Computed values

## tetragonal NbMnPd₆ (No. 123), at 10 GPa
HSE results
polycrystalline shear wave velocity: 3.003 km s⁻¹
elastic-constant Debye temperature T_D: 410.7 K

## cubic AsS₂ (No. 205)
rev-vdW-DF2 results
polycrystalline shear wave velocity: 1.892 km s⁻¹
elastic-constant Debye temperature T_D: 237.1 K

## Al3P2As (P3m1)
DFT-LDA results
polycrystalline shear wave velocity: 3.949 km s⁻¹
elastic-constant Debye temperature T_D: 475.8 K

## tetragonal Fe₄Ir₂GaSn (No. 115), on the lattice of Fe4Ir2GaGe
r²SCAN results
polycrystalline shear wave velocity: 2.159 km s⁻¹
elastic-constant Debye temperature T_D: 309.6 K

## orthorhombic magnesium titanium trioxide (MgTiO₃) (No. 63)
r²SCAN results
polycrystalline shear wave velocity: 4.087 km s⁻¹
elastic-constant Debye temperature T_D: 641.2 K
measured: MgTiO3 (R-3): Debye temperature = 687 K (from elastic constants, from the density and sound velocities measured by Liebermann); MgTiO3 (ilmenite structure, R-3): transverse speed of sound = 4.49 km/s (polycrystal)

## monoclinic CdSbTe₂Cl (No. 12)
HSE12 results
polycrystalline shear wave velocity: 1.459 km s⁻¹
elastic-constant Debye temperature T_D: 151.8 K

## hexagonal TiPdSi (No. 186)
HSEsol results
polycrystalline shear wave velocity: 3.391 km s⁻¹
elastic-constant Debye temperature T_D: 460.5 K

## orthorhombic CaLaGeSn (No. 38)
HSE results
polycrystalline shear wave velocity: 2.566 km s⁻¹
elastic-constant Debye temperature T_D: 276.9 K

## monoclinic Pb₂STe (No. 12)
r²SCAN results
polycrystalline shear wave velocity: 1.819 km s⁻¹
elastic-constant Debye temperature T_D: 192.9 K

## monoclinic Ti₄Ru₃Cu (No. 12)
PET-OMAD-S (machine-learned potential) results
polycrystalline shear wave velocity: 3.026 km s⁻¹
elastic-constant Debye temperature T_D: 417.7 K

## Pd2Ge (P4/nmm)
GGA-PBEsol results
polycrystalline shear wave velocity: 1.950 km s⁻¹
elastic-constant Debye temperature T_D: 265.3 K

## InAl2P2Sb (Cm)
GGA-PBEsol results
polycrystalline shear wave velocity: 2.964 km s⁻¹
elastic-constant Debye temperature T_D: 338.2 K

## TiMnFe2Ir2Al2 (I-4)
PET-OMat-S (machine-learned potential) results
polycrystalline shear wave velocity: 3.087 km s⁻¹
elastic-constant Debye temperature T_D: 434.4 K

## Hf2CoNiSi2Ge2 (P1), P1 order with 50% unlike pairs
PET-OMat-S (machine-learned potential) results
polycrystalline shear wave velocity: 1.998 km s⁻¹
elastic-constant Debye temperature T_D: 272.8 K

## triclinic Rb₂Sb₂SSe₃ (No. 1)
GGA-PBEsol results
polycrystalline shear wave velocity: 1.245 km s⁻¹
elastic-constant Debye temperature T_D: 127.0 K

## BeMg3SeTe3 (Amm2)
GGA-PBEsol results
polycrystalline shear wave velocity: 1.996 km s⁻¹
elastic-constant Debye temperature T_D: 218.3 K

## orthorhombic Ag₂SiSe₃ (No. 36)
GGA-PBEsol results
polycrystalline shear wave velocity: 1.627 km s⁻¹
elastic-constant Debye temperature T_D: 189.5 K

## CaCd2S3 (C2/m), on the lattice of CaMg2S3
GGA-PBEsol results
polycrystalline shear wave velocity: 2.824 km s⁻¹
elastic-constant Debye temperature T_D: 352.9 K

## orthorhombic Cd₂MnPN₄ (No. 42)
GGA-PBEsol results
polycrystalline shear wave velocity: 3.169 km s⁻¹
elastic-constant Debye temperature T_D: 459.2 K

## monoclinic Y₂InAlN₄ (No. 12)
r²SCAN results
polycrystalline shear wave velocity: 3.765 km s⁻¹
elastic-constant Debye temperature T_D: 538.6 K

## orthorhombic K₄AuI₂Cl (No. 74)
PET-OMAD-S (machine-learned potential) results
polycrystalline shear wave velocity: 1.346 km s⁻¹
elastic-constant Debye temperature T_D: 133.2 K

## orthorhombic LaSnO₂Br (No. 42)
MACE-MPA-0 (machine-learned potential) results
polycrystalline shear wave velocity: 2.233 km s⁻¹
elastic-constant Debye temperature T_D: 270.2 K

## tetragonal ReNi₅Al (No. 123)
r²SCAN results
polycrystalline shear wave velocity: 2.504 km s⁻¹
elastic-constant Debye temperature T_D: 362.4 K

## orthorhombic TiNbCo₂Cu (No. 40)
PET-OMat-S (machine-learned potential) results
polycrystalline shear wave velocity: 2.601 km s⁻¹
elastic-constant Debye temperature T_D: 363.5 K